Computed values

| compound | space group | case | functional | E_f [eV/atom] | measured |
|---|---|---|---|---|---|
| tetragonal SiS2 | P4_2/nmc | - | r²SCAN+rVV10 | -0.70 | SiS2 (Ibam): formation enthalpy -250 kJ/mol, or -0.88 eV/atom (298 K, thermochemical tables) |
| monoclinic Na2Sr3I8 | C2/m | - | r2SCAN | -1.79 | - |
| monoclinic NaYMnWO6 | P2_1 | - | r²SCAN+U | -2.70 | - |
| cubic Sr4GeAs4 | P-43n | - | r²SCAN+rVV10 | -1.20 | - |
| monoclinic Li2NiO3 | C2/m | - | r²SCAN+U | -1.60 | - |
| monoclinic K2Zn3SnP4 | Cm | - | r²SCAN+rVV10 | -0.45 | - |
| tetragonal Ba8Bi4O3 | I4/mmm | - | r²SCAN+rVV10 | -1.79 | - |
| pyrochlore Ho2Mn2O7 | - | - | r²SCAN+U | -2.94 | - |
| cubic NiCd | Fd-3m | - | r2SCAN | -0.01 | - |
| orthorhombic Sn2Te3 | Pnma | - | HSEsol | -0.17 | - |
| hexagonal LiBaP | P6_3/mmc | - | r2SCAN | -1.10 | - |
| Zn3BeSe4 | I-42m | - | r²SCAN+rVV10 | -0.85 | - |
| monoclinic Tm2Ta3Si4 | P2_1/c | - | r2SCAN | -0.83 | - |
| tetragonal Y5BiP4 | I4/m | - | r²SCAN+rVV10 | -1.67 | - |
| cubic MnFeGa2 | Fm-3m | NM calculation | r2SCAN | 0.32 | - |
| Ruddlesden–Popper Ba3Zr2O7 | - | - | r2SCAN | -3.47 | - |
| zinc-blende CdTe | F-43m | - | r²SCANh | -0.62 | formation enthalpy -100 kJ/mol, or -0.52 eV/atom (β) |
| hexagonal Y2Co2I | P6_3/mmc | - | r2SCAN | -0.59 | - |
| hexagonal LiBaAs | P-6m2 | - | r2SCAN | -1.14 | - |
| hexagonal SrGa12O19 | P6_3/mmc | - | r²SCAN+rVV10 | -2.24 | - |
| rhombohedral Eu2SbI | R-3m | - | r2SCAN | -1.52 | - |
| tetragonal CuGaGeS4 | I-4 | - | r2SCAN | -0.58 | - |
| triclinic AsTeSe2 | P1 | - | rev-vdW-DF2 | 0.01 | - |
| pyrite-type CdSe2 | Pa-3 | - | HSEsol | -0.45 | - |
| tetragonal CuGa3P2Se2 | P-4m2 | - | HSE06 | -0.57 | - |
| tetragonal CuIn2AsTe2 | I-4m2 | - | r²SCANh | -0.42 | - |
| SrFe2P2 | I4/mmm | - | r²SCAN+rVV10 | -0.79 | - |
| hexagonal MnCuGa | P6_3/mmc | - | r²SCAN+rVV10 | -0.20 | - |
| cubic KSrYWO6 | F-43m | - | r2SCAN | -2.96 | - |
| monoclinic Cu2CdSnSeS3 | Cm | - | HSE06 | -0.53 | - |
| CuZnW2O8 | P1 | - | r²SCAN+U | -1.91 | - |
| orthorhombic Ca2PrRh | Pnma | - | r2SCAN | -0.34 | - |